Simulation summary

CsIr<sub>5</sub>S<sub>8</sub> (C2/m, monoclinic), temperature: 600, bands: hse06, carriers: holes, doping: 19 / strained cells' stresses (r²SCAN) / longitudinal (P-wave) modulus fed into AMSET: 140 GPa
ZrTaNb<sub>4</sub>Sn<sub>2</sub> (P-4m2, tetragonal) / DFT-r2SCAN / magnetization M: 0.00 Bohr magnetons per atom
Li<sub>16</sub>Hf<sub>8</sub>WMo<sub>7</sub>O<sub>48</sub> (R3, rhombohedral) / r²SCAN+U / magnetization M: 0.00 Bohr magnetons per atom
δ-tungstia / DFT-r2SCAN / static ε<sub>r</sub>: 41.1 [experiment: WO3 (P21/c): static permittivity 300]
BaCuO<sub>2</sub>(O<sub>2</sub>) (P-1, triclinic) / r²SCAN+U / bulk modulus B<sub>0</sub>: 48 GPa
HgIn<sub>2</sub>S<sub>3</sub>I<sub>2</sub> (C2, monoclinic) / r²SCAN+rVV10 / formation energy per atom: -0.54 eV per atom
Ga5Bi2 (R-3m) / r²SCAN+D4 / density: 8.09 g/cm³ / decomposition energy (negative if stable): 155 meV atom⁻¹ / total DOS at the Fermi energy: 0.41 per eV per atom
zinc blende boron monophosphide, temperature: 300, grain: 20 / DFT-r2SCAN / κ<sub>ph</sub> ∥ c (300 K, BTE, r2SCAN): 470.16 W m⁻¹ K⁻¹ [experiment: thermal conductivity 350 W/(m K) (300 K)]
Sc<sub>3</sub>Zr<sub>3</sub>TaN<sub>8</sub> (P2/m, monoclinic) / DFT-r2SCAN / transparency bandwidth above the lowest plasmon energy: 0.66 eV / width of the photon-energy interval showing hyperbolic behaviour: 0.00 eV / C*<sub>ab</sub>: 20 / CIELAB L*: 49 / a* (+ red, − green): -6 / colour coordinate b*: -19
t-lanthanum orthovanadate / r²SCAN+U / bulk modulus B<sub>0</sub>: 115 GPa [experiment: LaVO4 (I41/amd): bulk modulus 93 GPa (nanostructure, high-pressure XRD)]
CuSF (P-1, triclinic) / DFT-r2SCAN / principal plasma energy ratio ħω_p,mid/ħω_p,max: 0.62 / fraction of incident solar radiation absorbed by a flat surface: 60 % / visible light transmittance of a film 10 nm thick: 77 % / −ε′/ε″ (633 nm): 0.38 / optical reflectance for 633 nm light: 35 % / polarised reflectance contrast ΔR at 633 nm: 17 points
NiV2O6 (P-1) / DFT-HSE06 (remark: without scattering by spins) / κ<sub>L</sub> along a at 300 K (HSE06, BTE): 4.61 W m⁻¹ K⁻¹ / κ<sub>L</sub> along b at 300 K (BTE, HSE06): 4.34 W m⁻¹ K⁻¹ / component of the lattice thermal conductivity tensor along c at 300 K (DFT-HSE06, BTE): 4.56 W m⁻¹ K⁻¹ / isotropic average of κ<sub>l</sub> at 300 K in the absence of isotopic disorder (HSE06 Boltzmann transport calculation): 4.46 W m⁻¹ K⁻¹ / highest principal lattice thermal conductivity at 300 K from the Peierls–Boltzmann equation with the HSE06 hybrid functional: 5.52 W m⁻¹ K⁻¹